First-principles data

## ordered W0.75Mo0.25S2 (Pmm2), (010) in-plane biaxial strain of -2.4%
HSE06@PBE results
calculated VBM–CBM gap: 1.4 eV
lab value: W0.75Mo0.25S2 (alloy, P63/mmc): band gap 2.27 eV (1 layer, 300 K, scanning tunnelling spectroscopy)

## OsTcO6 (P4/mmm), at a pressure of 16 GPa
GGA-PBEsol results
volume: 12 Å³ per atom

## CdI2-type PtO2, +3.6% biaxial strain in (0001), no Poisson relaxation
PET-MAD-S 1.6+D3(BJ) (machine-learned potential) results
strain energy Es: 43.14 meV atom⁻¹
average in-plane stress (σxx + σyy)/2 (tensile > 0): 15.84 GPa

## bcc Rb
r²SCAN results
compression modulus: 2 GPa
lab value: bulk modulus 2.5 GPa (bcc)

## PbSnP2 (P-6m2)
LDA results
remark: doubtful
density of states within about 0.2 eV of the Fermi energy: 0.211 states/eV per atom

## Hf2TaTiO8 (P-4m2)
GGA-PBE results
largest atomic spin magnetic moment: 0.497 μB

## rocksalt YBi
GGA-PBEsol results
remark: without LO-TO splitting
ω_max(Γ): 149 cm⁻¹

## ZnCdIn4Se8 (C2), +1% [001] uniaxial strain, lateral dimensions fixed
r²SCAN results
nearest-neighbor distance averaged over all atoms: 2.567 Å
shortest Se nearest-neighbour distance: 2.490 Å
d_max from Se to its first coordination shell: 2.658 Å

## NiAgAl3 (P3m1), (0001) in-plane biaxial strain of +2.4%
PET-OMAD-S (machine-learned potential) results
volume: 16 Å³ per atom

## KAg3Se2 (C2/m), (010) in-plane biaxial strain of -1.5%
r²SCAN results
cell length a: 16.29 Å
b: 4.418 Å
lattice constant c: 8.740 Å
density ρ: 6.076 g/cm3
nearest-neighbor distance averaged over all atoms: 2.739 Å
shortest Ag nearest-neighbour distance: 2.595 Å
lab value: KAg3Se2 (C2/m): a = 16.61, b = 4.384, c = 8.759 Å (crystal structure determination, on the paper's own axes)

## ordered Al0.5In0.5Sb (P-4m2), ε_[001] = +1.5%, uniaxial
PET-OMAD-S (machine-learned potential) results
remark: without LO-TO splitting
ω_max(Γ): 302 cm⁻¹

## ordered AlP0.25As0.75 (P-43m), ε_[001] = -2%, uniaxial
r²SCAN results
volume: 22 Å³ per atom

## ZnCd5Te6 (P31m), +2% biaxial strain in the (0001) plane, other dimensions held
r²SCAN results
calculated smallest direct gap: 1.148 eV

## Ga2AlSb3 (P3m1)
GGA-PBE results
electron effective mass m*: 0.02 m_e

## ordered Ga0.5Al0.5P (Pmc21), applied [010]–[001] shear of +3.38%
GLLB-SC results
hole effective mass (harmonic mean over directions): 0.384 m_e

## RbLaIrO4 (I4mm), (100) in-plane biaxial strain of +1%
GGA-PBE results
volume: 15 Å³ per atom

## Nb3V3SnGe (Pmm2), ε_[010] = -1.6%, uniaxial
GGA-PBE results
volume: 16 Å³ per atom

## Pd3Nb2Se8 (Pbam), (001) in-plane biaxial strain of -2%
r²SCAN results
volume: 23 Å³ per atom

## Mg3CoSi2O8 (Pmc21)
SevenNet-l3i5 (machine-learned potential) results
volume: 11 Å³ per atom

## Mn2Ir2SnSi (Pmn21), (001) in-plane biaxial strain of -1%
GGA-PBE results
cell length a: 4.023 Å
b: 6.096 Å
lattice constant c: 7.659 Å
density ρ: 11.33 g/cm3
nearest-neighbor distance averaged over all atoms: 2.519 Å
shortest Sn nearest-neighbour distance: 2.592 Å

## K3Mo2O7I (P63/mmc), on the lattice of K3Mo2O7Br
GGA-PBEsol results
remark: without LO-TO splitting
ω_max(Γ): 953 cm⁻¹

## alpha-CsSnBr3, +2% [110] uniaxial strain, lateral dimensions fixed
GLLB-SC results
calculated smallest direct gap: 1.514 eV

## SnHf3O8 (P3m1), +1.6% biaxial strain in the (0001) plane
SevenNet-0 (machine-learned potential) results
volume: 31 Å³ per atom

## Mg2TiFe3O8 (C2/c)
r²SCAN results
magnetization M: 0.0 μ_B/atom

## BiSbSe3, 2D sheet
TPSS results
remark: doubtful
hole effective mass (harmonic mean over directions): 0.574 m_e

## VRuO4 (Cmmm)
GGA-PBE results
Fermi-level density of states: 0.637 states/eV per atom

## MoNbN (P3m1), constrained to the TaNbN lattice
GGA-PBE results
density of states within about 0.2 eV of the Fermi energy: 0.676 states/eV per atom
⟨vF⟩: 5.177 10⁵ m/s

## ordered W0.5Mo0.5S2 (P-6m2), (0001) in-plane biaxial strain of +1%
PBE+D3(BJ) results
static relative permittivity: 12

## SrCaTi2O6 (I-42m), -1% uniaxial strain along [110]
rigid-ion Morse (force field) results
strain energy Es: 0.694 meV atom⁻¹
stress along the uniaxial loading direction (positive for tension): -1.934 GPa

## GeSb2Te4, sheet
r²SCAN results
electron affinity: 4.2 eV

## Ge2PBr, 2D sheet, strained -1% along both in-plane axes
LDA results
hole effective mass (harmonic mean over directions): 0.342 m_e
strain energy Es: 1.307 meV atom⁻¹
mean normal membrane stress (tension positive): -1.058 N/m

## Ga2AsBi (P-4m2), (110) in-plane biaxial strain of -1.5%
GGA-PBE results
out-of-plane strain normal to (110): 1.340 %